DFT results

compound; space group; system; observed; method; remark; result
ordered Cd₀.₅Mg₀.₅S₀.₅Se₀.₅; #156; -; -; PET-OMAD-S+D3(BJ) (machine-learned potential); -; cell volume per atom 24.5 Å³/atom
Ni₂Ge; #194; at 1.5 gigapascals; -; MACE-MPA-0 (machine-learned potential); -; cell volume per atom 11.8 Å³/atom
Co2NiCu2; Imm2; -; -; GGA-PBEsol; -; cell volume per atom 10.8 Å³/atom
Sr₂HfSnO₆; #87; -; -; GGA-PBE; doubtful: it includes the strain energy of another functional's geometry; heat of formation -2.76 eV per atom
CaMg₂Sb₂; #164; (0001)-plane biaxial strain: +0.75%; -; GGA-PBEsol; -; "strain energy 0.904 meV/atom; ⟨σ_∥⟩ (tension positive) 0.706 GPa"
ordered In₀.₇₅Ga₀.₂₅As₀.₂₅Sb₀.₇₅; #8; -; -; GGA-PBEsol; -; "distance from indium to the closest atom in its first coordination shell 2.650 Å; distance from indium to the furthest atom in its first coordination sphere 2.827 Å"
L10 VIr; P4/mmm; +0.75% biaxial strain in the (001) plane; unstrained VIr (P4/mmm): volume 13.79 Å³/atom (diffraction); GGA-PBE; -; cell volume per atom 14.0 Å³/atom
LaRh₅; #191; -; -; GGA-PBEsol; -; heat of formation -0.26 eV per atom
L12 PdCu₃; -; -; -; LDA; -; density of electronic states g(E) within roughly 0.2 eV on either side of the Fermi level 0.369 states/eV per atom
ordered Mg₀.₅Zn₀.₅O; #31; (001)-plane biaxial strain: +0.5%; -; rigid-ion Morse (force field); -; cell volume per atom 12.4 Å³/atom
CdZnSeTe; P3m1; -1.5% biaxial strain in the (10-10) plane; -; HSE06; -; theoretical direct gap E_g,dir 1.572 eV
ordered Si₂.₅Ge₀.₅C₂; #8; [100] axis strained uniaxially by -0.5%; -; GGA-PBEsol; -; "density of electronic states g(E) within roughly 0.2 eV on either side of the Fermi level 0.105 states/eV per atom; strain energy 0.394 meV/atom; uniaxial stress (tension positive) -1.708 GPa"
TaMo₂ReS₈; #25; (010)-plane biaxial strain: -1.5%; -; rev-vdW-DF2; doubtful: the result may have an error that comes from the set-up or the analysis; theoretical bandgap energy 0.00 eV
Sr₃CdNb₂O₉; #164; -; -; r²SCAN+rVV10; doubtful; hole effective mass (harmonic mean over directions) 0.817 mₑ
Al₃Sb₂As; #119; -; -; optB88-vdW; -; cell volume per atom 28.3 Å³/atom
Ce₂TiO₆; #164; lattice parameters set to Ce₂ZrO₆ values; -; GGA-PBE; -; hole effective mass (harmonic mean over directions) 1.010 mₑ
La₂YLuO₆; #14; (001)-plane biaxial strain: +3%; -; GGA-PBE; -; cell volume per atom 15.6 Å³/atom
ordered Ba₀.₅Sr₀.₅HfO₃; #123; -; -; GGA-PBE; -; conduction-band effective mass 0.48 mₑ
HfZrO4; Pc; -1% biaxial strain in the (001) plane; -; PET-OMat-S (machine-learned potential); -; "strain energy 2.998 meV/atom; ⟨σ_∥⟩ (tension positive) -4.208 GPa"
ZnAl₂O₄ spinel; #227; (001)-plane biaxial strain: -1.2%; -; r²SCAN; -; "strain energy 2.701 meV/atom; ⟨σ_∥⟩ (tension positive) -3.663 GPa"
IrPt₂NiSi₄; #6; (100)-plane biaxial strain: +3%; -; GGA-PBE; -; theoretical bandgap energy 0.00 eV
ordered Hg₀.₁₂₅Zn₀.₈₇₅S₀.₇₅Se₀.₂₅; #8; -; -; SevenNet-l3i5+D3(BJ) (machine-learned potential); -; incompressibility 69 GPa
CdAl2O4; Imma; -; -; GGA-PBEsol; -; "longitudinal wave speed c_L in a polycrystal 7.652 km s⁻¹; transverse acoustic velocity v_T in polycrystalline form 4.026 km s⁻¹; Θ_D (elastic) 609.8 K"
CoCu; P4/nmm; -; -; EAM (force field); without LO-TO splitting; maximum zone-center phonon frequency (no LO-TO splitting) 300 cm⁻¹
SnGe₃HfSiP₈; #6; -; -; GGA-PBE; -; average distance from the P site to its first coordination shell 2.412 Å
ordered YSc₀.₅In₁.₅N₃; #5; +2.4% strain along [001], no Poisson relaxation; -; GGA-PBEsol; -; conduction-band effective mass 0.16 mₑ
LiAgGeO₃; #25; -; -; HSE06@PBE; -; theoretical direct gap E_g,dir 2.541 eV
Al₃B₅N₈; #8; [100] axis strained uniaxially by -2%; -; r²SCAN; -; "hole effective mass (harmonic mean over directions) 0.734 mₑ; strain energy 5.403 meV/atom; uniaxial stress (tension positive) -11.11 GPa"
ordered LiTa₀.₅Nb₀.₅O₃; #146; [112̄0] axis strained uniaxially by +0.8%; -; HSE06@PBE; -; theoretical direct gap E_g,dir 5.471 eV
Sr₂BiTaO₆; #123; -; -; LDA; -; density of electronic states g(E) within roughly 0.2 eV on either side of the Fermi level 0.114 states/eV per atom
LiSbSe2; R-3m; -; -; SevenNet-0 (machine-learned potential); -; cell volume per atom 23.6 Å³/atom
Bi₆Se₂Te₇; #12; -; -; r²SCAN+D3(BJ); -; conduction-band effective mass 0.14 mₑ